First-principles data

A silver-for-copper substitution (AgCu) (site 1 of 3) in Zr₂NiCu₃Si₄ (P-4m2) (1 in 12) was studied in r²SCAN, where its energy of substitution equals 1.43 eV.

The (100) surface of CoNi₂ (C2/c) (8.0 Å film) was studied in MACE-MPA-0 (machine-learned potential), where its γ_surf equals 2.17 J/m2.

Within HSE, a chlorine-for-oxygen substitution (ClO) (site 1 of 2) in ScGe₂TaO₈ (I-4m2) (1 in 32) is found to have an energy of substitution of 4.65 eV.

A neutral missing strontium atom (VSr) (site 1 of 2) in Sr₃Ti₂SnO₉ (P-3m1) (30-atom cell) was studied in HSE (remark: doubtful: the moment doesn't fit the electron count, so bands are partly filled on this k-mesh), where its calculated max. energy gap near EF equals 2.844 eV, its calculated energy separation between the highest filled and lowest empty states equals 0.000 eV, its net spin magnetic moment per cell equals 1.5 μB and its largest on-site spin moment equals 0.425 μB.

Within HSE, the (001) surface of Ta₂Ru (I4/mmm) (14.5 Å film) is found to have an E_vac − EF of 4.29 eV.

A neutral missing silicon atom (VSi) (site 1 of 2) in Ba₂ZnSi₃ (Fmmm) (24-atom cell, from the pure elements) was studied in MACE-MPA-0 (machine-learned potential), where its formation energy equals 1.53 eV.

The (100) surface of CoPd3Ni4 (I4/mmm) (3.7 Å film) was studied in GGA-PBEsol, where its net spin moment equals 0.74 μB per atom.

FePd₃Cu (Cmcm) was studied in r2SCAN+rVV10, where its electronic DOS in a window of about ±0.2 eV centered on the Fermi energy equals 0.451 states/eV per atom, its spin polarization ratio near the Fermi energy equals -40.99 % and its largest on-site spin moment equals 3.506 μB.

The (111) surface of Rh₃Sn (Pm-3m) (9.0 Å film) was studied in HSE, where its electronic DOS in a window of about ±0.2 eV centered on the Fermi energy equals 0.483 states/eV per atom.

Within r2SCAN0, a neutral native nickel interstitial (Niᵢ) in Ba₄NiO₆ (R-3c) (44-atom cell) is found to have a net spin magnetic moment per cell of 4 μB and a largest on-site spin moment of 1.630 μB.

Within GGA-PBEsol, Pd₂In₃ (P-3m1) is found to have an enthalpy of formation of -0.51 eV/atom. In experiments on it, the formation enthalpy is -285 kJ/mol (at 300 K, by direct drop calorimetry).

Within optB88-vdW, the (110) surface of MgVRu₂ (P4/mmm) (6.3 Å film) (remark: doubtful: it includes the strain energy of another functional's geometry) is found to have a γ_surf of 2.43 J/m2.